{"formula": "thortveitite-type In2Si2O7", "xc": "PBE", "electron effective mass [m₀]": 0.36}
{"formula": "CoPtPdMn", "sg": "Pmmm, #47", "xc": "PET-OMat-S (machine-learned potential)", "remark": "not the ground state", "E_form [eV atom⁻¹]": -0.17}
{"formula": "Zr2Nb2MoC5", "sg": "R-3m, #166", "xc": "PET-OMat-S (machine-learned potential)", "G_VRH [GPa]": 156.9, "aggregate Young's modulus Y (VRH) [GPa]": 391.7, "elastic constant C11 [GPa]": 454.2, "elastic constant C12 [GPa]": 149.8, "elastic constant C13 [GPa]": 172.4, "elastic constant C33 [GPa]": 437.9}
{"formula": "tetragonal SrZrO3", "sg": "I4/mcm", "case": "+0.8% uniaxial strain along [001]", "experiment": "unstrained SrZrO3 (Pnma): volume 13.79 Å³/atom (diffraction)", "xc": "MACE-MPA-0 (machine-learned potential)", "volume per atom [Å3/atom]": 14.5}
{"formula": "FeB-type TiSi", "case": "+3.6% shear strain between [100] and [010]", "xc": "MACE-MPA-0 (machine-learned potential)", "energy difference ΔE with respect to the unstrained lattice [meV/atom]": 8.124, "tangential stress [GPa]": 4.902}
{"formula": "Cd3S3O10", "sg": "P2_1, #4", "xc": "PBEsol", "calculated energy band gap [eV]": 3.47}
{"formula": "Ru3Co3Al2", "sg": "P-6m2, #187", "xc": "revPBE", "electronic density of states near the Fermi level (within about 0.2 eV) [states/eV per atom]": 1.204, "spin polarization ratio near the Fermi energy [%]": -14.96, "max. atomic spin moment ms [Bohr magnetons]": 0.977}
{"formula": "PbScO3", "sg": "Pm-3m, #221", "xc": "MACE-MPA-0 (machine-learned potential)", "E_form [eV atom⁻¹]": -2.13}
{"formula": "PbSbVO5", "sg": "P-1, #2", "xc": "PBE+U", "lattice constant a [Å]": 6.142, "length of lattice vector b [Å]": 7.230, "length of lattice vector c [Å]": 7.239}
{"formula": "FeSbO4", "sg": "F222, #22", "case": "+1.6% biaxial strain in the (100) plane", "xc": "PBE", "max. atomic spin moment ms [Bohr magnetons]": 3.612, "energy difference ΔE with respect to the unstrained lattice [meV/atom]": 5.810, "average of the two in-plane principal stresses (tension taken as positive) [GPa]": 4.424}
{"formula": "zinc-blende GaP", "case": "on the lattice of AlP", "experiment": "unstrained GaP (cubic, F-43m): static permittivity 11.1", "xc": "PBE", "static εr": 12.9}
{"formula": "Ta3Mo3N4", "sg": "P4mm, #99", "case": "+1% uniaxial strain along [110]", "xc": "PBE", "calculated energy band gap [eV]": 0.00}
{"formula": "γ-Y2Si2O7", "xc": "HSE06@PBE", "calculated energy band gap [eV]": 6.83}
{"formula": "ScSbSeTe2", "sg": "R3m", "case": "-2% biaxial strain in the (0001) plane", "xc": "LDA", "volume per atom [Å3/atom]": 26.9}
{"formula": "Ba2Ta2O7", "sg": "Fd-3m, #227", "xc": "MACE-MPA-0+D3(BJ) (machine-learned potential)", "B0 [GPa]": 144}
{"formula": "V2SSe3", "case": "two-dimensional structure, on the lattice of W2SSe3", "xc": "PW91", "net magnetic moment μ [μ_B/atom]": 0.27}
{"formula": "NiFe2", "sg": "Fm-3m, #225", "xc": "PET-OMat-S (machine-learned potential)", "G_VRH [GPa]": 1.98, "aggregate Young's modulus Y (VRH) [GPa]": 5.91, "elastic constant C11 [GPa]": 125.2, "elastic constant C12 [GPa]": 119.2, "elastic constant C44 [GPa]": 1.49, "ν_VRH": 0.492}
{"formula": "ZnCdHg2S2Te2", "sg": "P3m1, #156", "xc": "PET-OMat-S (machine-learned potential)", "volume per atom [Å3/atom]": 29.8}
{"formula": "CsLi2Cl3", "sg": "Cmcm, #63", "xc": "r2SCAN", "remark": "doubtful", "directional harmonic mean hole mass ⟨1/mh*⟩⁻¹ [m₀]": 7.265}
{"formula": "RuNiCo", "sg": "Imm2, #44", "xc": "PBE", "volume per atom [Å3/atom]": 11.7}
{"formula": "HfSi5C6", "sg": "P3m1, #156", "xc": "HSE06@PBE", "calculated energy band gap [eV]": 1.91}
{"formula": "ideal beta-cristobalite GeO2", "experiment": "GeO2 (hexagonal, α-quartz type, P3121): formation enthalpy -132.3 kcal/mol (298 K)", "xc": "LDA", "remark": "doubtful: it includes the strain energy of another functional's geometry", "E_form [eV atom⁻¹]": -1.66}
{"formula": "Rh2O3(II)-type In2O3", "case": "+1% biaxial strain in the (001) plane", "xc": "LDA", "remark": "doubtful", "directional harmonic mean hole mass ⟨1/mh*⟩⁻¹ [m₀]": 2.227}
{"formula": "WTeMo2O12", "sg": "Imm2", "xc": "PBEsol", "volume per atom [Å3/atom]": 14.0}